{"formula": "WSe₂ containing 10^19.4 Ta atoms/cm³, grown at 1100 °C and anion richness 0.6 (0 = anion-poor, 1 = anion-rich)", "xc": "HSE06 defect energies in mass action", "log₁₀(p/cm⁻³)": 18.45, "dopant chemical potential relative to saturation [eV]": -1.00}
{"formula": "CdI2-type VI₂", "sg": "P3̄m1", "xc": "r²SCAN+rVV10", "energy cost of exfoliation per unit area (ΔE_exf) [meV Å⁻²]": 13.6}
{"formula": "BeGeCl₄", "sg": "P2₁/m", "xc": "vdW-DF-cx", "energy cost of exfoliation per unit area (ΔE_exf) [meV Å⁻²]": 15.5}
{"formula": "wurtzite (2H) BAs layer 20 µm thick with a dopant density of 3.7 × 10^15 cm^-3", "xc": "PBE electron-phonon scattering with PBE bands corrected to HSE06, in an energy-diffusion equation", "drift velocity of electrons at breakdown [10⁷ cm/s]": 0.937}
{"formula": "RbNaMg₂H₆", "sg": "P4/mmm", "xc": "r²SCAN", "donor level depth EC − ED (hydrogenic model) [meV]": 21.30, "donor Bohr radius [Å]": 18.1, "static dielectric constant for point-charge screening": 19.0}
{"formula": "CeMg2Si2-type BaPd₂As₂", "measured": "band gap = 0 eV (a metal, no gap)", "xc": "r²SCAN", "calculated band gap [eV]": 0.00}
{"formula": "Ge: germanium with 3 O added, structure 7653d3", "xc": "r²SCAN", "energy relative to the initial configuration [eV]": -0.25}
{"formula": "HgCd₂Cl₆(0001)", "sg": "R3̄m", "xc": "r²SCAN+rVV10", "surface energy σ [J m-2]": 0.10}
{"formula": "AuCl", "sg": "I4₁/amd", "measured": "density = 7.57 g/cm³, cohesive energy = 129.2 kcal/mol (298 K)", "xc": "r²SCAN+rVV10", "mass density [g/cm³]": 7.95, "E_compound − E_competing phases [meV per atom]": 10, "atomisation energy per atom [eV atom⁻¹]": 2.87}
{"formula": "SrGaGeH", "sg": "P3m1", "xc": "r²SCAN+rVV10", "mass density [g/cm³]": 5.08, "atomisation energy per atom [eV atom⁻¹]": 3.45}
{"formula": "zinc zeolitic imidazolate framework with the CH₃ group in the 2-position and fluorine in the 4,5-positions", "xc": "PBE perturbation theory with r²SCAN-D4 force constants", "εs": 2.14}
{"formula": "LiTi2Ru3Si3", "sg": "Amm2", "xc": "PBEsol", "E_f [eV atom⁻¹]": -0.74}